Compound & Symmetry & System & experimental value & Theory & Remark & Result \\
\hline
LaAg2 & P6/mmm & - & - & PET-OMat-S (machine-learned potential) & - & elastic constant C44 16.35 GPa; Poisson's ratio (Hill average) 0.373; longitudinal speed of sound in a polycrystal 2.940 km/s; transverse speed of sound in a polycrystal 1.321 km/s; elastic Debye temperature 151.9 K \\
tetragonal Mg3SSe2 & I-4m2 & - & - & PET-OMat-S (machine-learned potential) & - & elastic constant C44 23.18 GPa; highest zone-centre vibration of the computed cell 342.6 cm⁻¹; Poisson's ratio (Hill average) 0.346; longitudinal speed of sound in a polycrystal 4.960 km/s; transverse speed of sound in a polycrystal 2.407 km/s; elastic Debye temperature 273.1 K \\
CdAlGaS4 & I-4 & 1 + 1 superlattice & - & SevenNet-0 (machine-learned potential) & - & elastic constant C44 28.10 GPa; highest zone-centre vibration of the computed cell 403.8 cm⁻¹; Poisson's ratio (Hill average) 0.266; longitudinal speed of sound in a polycrystal 4.223 km/s; transverse speed of sound in a polycrystal 2.383 km/s; elastic Debye temperature 275.3 K \\
rhombohedral MoSTe & R3m & - & - & PET-OMat-S+D3(BJ) (machine-learned potential) & - & elastic constant C44 14.15 GPa; Poisson's ratio (Hill average) 0.285 \\
tetragonal BaPbHf2O6 & P4/mmm & - & - & SevenNet-0 (machine-learned potential) & - & elastic constant C44 74.09 GPa; highest zone-centre vibration of the computed cell 730.2 cm⁻¹; Poisson's ratio (Hill average) 0.276; longitudinal speed of sound in a polycrystal 5.566 km/s; transverse speed of sound in a polycrystal 3.098 km/s; elastic Debye temperature 420.2 K \\
WGe2 & I4/mmm & - & - & PET-MAD-S 1.6 (machine-learned potential) & - & elastic constant C44 137.8 GPa; Poisson's ratio (Hill average) 0.182; longitudinal speed of sound in a polycrystal 5.415 km/s; transverse speed of sound in a polycrystal 3.375 km/s; elastic Debye temperature 448.7 K \\
trigonal GdScO3 (gadolinium scandium oxide) & P-3m1 & (2,2) superlattice & - & MACE-MPA-0 (machine-learned potential) & - & elastic constant C44 84.34 GPa \\
trigonal GeSSe & P3m1 & - & - & PBEsol+D3(BJ) & - & elastic constant C44 14.99 GPa; highest zone-centre vibration of the computed cell 354.9 cm⁻¹; Poisson's ratio (Hill average) 0.288 \\
trigonal CdHgZn2Te4 & P3m1 & (1,1) superlattice & - & Stillinger-Weber (force field) & - & elastic constant C44 15.00 GPa \\
rhombohedral Al2PAs & R3m & - & - & GFN1-xTB (tight binding) & - & elastic constant C44 29.46 GPa; Poisson's ratio (Hill average) 0.290; Vickers hardness (empirical estimate) 5.071 GPa; longitudinal speed of sound in a polycrystal 6.057 km/s; transverse speed of sound in a polycrystal 3.294 km/s; elastic Debye temperature 393.8 K \\
rhombohedral Ni3SeS & R32 & (2,2) superlattice & - & PET-OMat-S (machine-learned potential) & - & elastic constant C44 41.22 GPa; Poisson's ratio (Hill average) 0.325; longitudinal speed of sound in a polycrystal 5.130 km/s; transverse speed of sound in a polycrystal 2.614 km/s; elastic Debye temperature 359.6 K \\
tetragonal Mg2Co2N & P4/mmm & - & - & MACE-MPA-0 (machine-learned potential) & not the ground state & elastic constant C44 52.28 GPa; highest zone-centre vibration of the computed cell 776.9 cm⁻¹; Poisson's ratio (Hill average) 0.318; longitudinal speed of sound in a polycrystal 6.008 km/s; transverse speed of sound in a polycrystal 3.102 km/s; elastic Debye temperature 440.5 K \\
rhombohedral Nb2CO & R-3m & - & - & MACE-MPA-0 (machine-learned potential) & - & elastic constant C44 27.69 GPa \\
tetragonal Sc2AlGaN4 & P4/mmm & (1,1) superlattice & - & SevenNet-0 (machine-learned potential) & - & elastic constant C44 137.9 GPa \\
In4AlGaSb6 & P3m1 & 1 + 1 superlattice & - & PBE & - & elastic constant C44 18.63 GPa \\
trigonal Zn4P2IBr & P3m1 & (1,1) superlattice & - & PET-OMat-S+D3(BJ) (machine-learned potential) & - & elastic constant C44 3.26 GPa \\
HfZrH4 & R-3m & - & - & PET-MAD-S 1.6 (machine-learned potential) & - & elastic constant C44 23.48 GPa; Poisson's ratio (Hill average) 0.388; longitudinal speed of sound in a polycrystal 4.054 km/s; transverse speed of sound in a polycrystal 1.732 km/s; elastic Debye temperature 280.2 K \\
Fe2PtNi & P4/mmm & - & - & PET-OMat-S (machine-learned potential) & - & elastic constant C44 117.8 GPa; highest zone-centre vibration of the computed cell 248.2 cm⁻¹; Poisson's ratio (Hill average) 0.279; longitudinal speed of sound in a polycrystal 4.936 km/s; transverse speed of sound in a polycrystal 2.734 km/s; elastic Debye temperature 389.6 K \\
Rb2Au6P2IBr & P3m1 & 1 + 1 superlattice & - & SevenNet-l3i5 (machine-learned potential) & - & elastic constant C44 5.91 GPa \\
hexagonal BaAgBi & P63/mmc & - & Debye temperature 173 K (single crystal, calorimetric, low-temperature Cp/T fit with T^3 and T^5 terms) & PBEsol & - & elastic constant C44 23.29 GPa; Poisson's ratio (Hill average) 0.241; longitudinal speed of sound in a polycrystal 3.038 km/s; transverse speed of sound in a polycrystal 1.775 km/s; elastic Debye temperature 184.6 K \\
trigonal CoNiTe4 & P-3m1 & (1,1) superlattice & - & MACE-MPA-0 (machine-learned potential) & - & elastic constant C44 12.24 GPa \\
InGaPAs & P-4m2 & 2 + 2 superlattice & - & GFN1-xTB (tight binding) & - & elastic constant C44 31.96 GPa; Poisson's ratio (Hill average) 0.326; Vickers hardness (empirical estimate) 3.956 GPa; longitudinal speed of sound in a polycrystal 4.541 km/s; transverse speed of sound in a polycrystal 2.309 km/s; elastic Debye temperature 265.1 K \\
hexagonal V3Mn3SnPb & P-6m2 & (1,1) superlattice & - & PET-OMat-S (machine-learned potential) & - & elastic constant C44 57.99 GPa; highest zone-centre vibration of the computed cell 292.7 cm⁻¹ \\
tetragonal Fe6NiPt & P4/mmm & (1,1) superlattice & - & PET-OMat-S (machine-learned potential) & doubtful: it relaxed to a cell whose proportions differ from the given one's by over 8% & elastic constant C44 95.95 GPa; Poisson's ratio (Hill average) 0.338; longitudinal speed of sound in a polycrystal 4.488 km/s; transverse speed of sound in a polycrystal 2.219 km/s; elastic Debye temperature 321.6 K \\
Hf2TiCrN4 & P-3m1 & 1 + 1 superlattice & - & PET-OMat-S (machine-learned potential) & - & elastic constant C44 112.5 GPa; Poisson's ratio (Hill average) 0.262; longitudinal speed of sound in a polycrystal 6.384 km/s; transverse speed of sound in a polycrystal 3.623 km/s; elastic Debye temperature 540.7 K \\
Hf4CN & I-4m2 & - & - & MACE-MPA-0 (machine-learned potential) & - & elastic constant C44 94.23 GPa; highest zone-centre vibration of the computed cell 518.9 cm⁻¹ \\
tetragonal NiAuZn2 & P4/mmm & - & - & MACE-MPA-0 (machine-learned potential) & - & elastic constant C44 65.70 GPa \\
Li4In2SbAs & P4/mmm & 1 + 1 superlattice & - & PET-OMAD-S (machine-learned potential) & doubtful: it relaxed to a cell whose proportions differ from the given one's by over 8% & elastic constant C44 25.68 GPa \\
rhombohedral BaCaNCl & R3m & - & - & PBE & - & elastic constant C44 20.09 GPa; highest zone-centre vibration of the computed cell 392.2 cm⁻¹; Poisson's ratio (Hill average) 0.288; longitudinal speed of sound in a polycrystal 4.375 km/s; transverse speed of sound in a polycrystal 2.386 km/s; elastic Debye temperature 277.0 K \\
MnFeCo2Pt2Ni2 & P4/mmm & 2 + 2 superlattice & - & PET-OMat-S (machine-learned potential) & - & elastic constant C44 125.1 GPa; Poisson's ratio (Hill average) 0.290; longitudinal speed of sound in a polycrystal 4.903 km/s; transverse speed of sound in a polycrystal 2.666 km/s; elastic Debye temperature 381.7 K \\
Cd2ZnHgS2Se2 & R3m & 1 + 1 superlattice & - & PET-OMAD-S (machine-learned potential) & - & elastic constant C44 15.29 GPa; Poisson's ratio (Hill average) 0.359; longitudinal speed of sound in a polycrystal 3.714 km/s; transverse speed of sound in a polycrystal 1.742 km/s; elastic Debye temperature 199.4 K \\
HgAlGaS4 & I-4 & 1 + 1 superlattice & - & MACE-MPA-0 (machine-learned potential) & - & elastic constant C44 31.67 GPa; highest zone-centre vibration of the computed cell 416.0 cm⁻¹ \\